Simulation summary

## CaLa4Te5 (I4/m), I substituting for Te (next to 1 Ca and 5 La), 1 in 15
LDA results
D(E) averaged from about 0.4 eV below to about 0.4 eV above EF: 0.541 states/eV per atom

## LaIrAl₂(112̄0) (No. 160), 8.7 Å film
LDA results
D(E) averaged from about 0.2 eV below to about 0.2 eV above EF: 0.565 states/eV per atom

## Fe4Si3Ge5 (C2)
PET-OMat-S (machine-learned potential) results
GH: 60.82 GPa
VRH Young's modulus: 156.7 GPa
Γ-point frequency of the computational cell's topmost phonon branch: 435.2 cm^-1
energy of mixing ΔE_mix (reference states: FeGe₂ and FeSi₂, both in space group P42/mnm): 15.33 meV per atom
polycrystalline Poisson's ratio ν (Hill average): 0.288
longitudinal wave speed cL in a polycrystal: 5.968 km/s

## pyrochlore In₂Si₂O₇, substitutional Te on the In site (Te_In), 1 in 8
HSE results
remark: doubtful: it includes the strain energy of another functional's geometry
ΔE_sub: 5.59 eV

## AgInSe₂(100) (No. 33), 7.3 Å film
GGA-PBEsol results
electron affinity: 4.57 eV

## Ti₃Cu₂Al₄(001) (No. 12), 6.8 Å film
LDA results
D(E) averaged from about 0.2 eV below to about 0.2 eV above EF: 0.815 states/eV per atom

## NbNi₃ (No. 194)
HSEsol results
second-order elastic constant C33: 420.6 GPa
second-order elastic constant C44: 77.29 GPa
Γ-point frequency of the computational cell's topmost phonon branch: 286.4 cm^-1
polycrystalline Poisson's ratio ν (Hill average): 0.310
longitudinal wave speed cL in a polycrystal: 6.409 km/s
S-wave velocity of the polycrystalline material: 3.365 km/s

## V2Pd (P4/nmm)
GGA-PBEsol results
bulk modulus: 201 GPa

## Ba₄Sn₃O₁₀ (No. 139), substitutional Pb on the Sn site (Pb_Sn) (site 2 of 2), 1 in 6
r²SCAN results
cell length a: 4.171 Å
unit cell dimension c: 29.90 Å
mean dopant–neighbour distance over the 6 closest atoms: 2.143 Å
ΔV_atom/V_atom: 1.604 %

## RhSn(101̄0) (No. 194), 10.1 Å film
PBEsol+DMFT results
calculated bandgap energy: 0.00 eV

## NiV₂O₆ (No. 38)
SevenNet-0 (machine-learned potential) results
atomic volume: 15.5 Å³/atom
lab value: NiV2O6 (P-1): volume 10.88 Å³/atom (diffraction)

## GdNbO₄ (No. 15), substitutional Hf on the Nb site (Hf_Nb), 1 in 4
GGA-PBEsol results
cell length a: 7.072 Å
b: 10.98 Å
unit cell dimension c: 5.108 Å
mean dopant–neighbour distance over the 4 closest atoms: 2.006 Å
ΔV_atom/V_atom: 0.377 %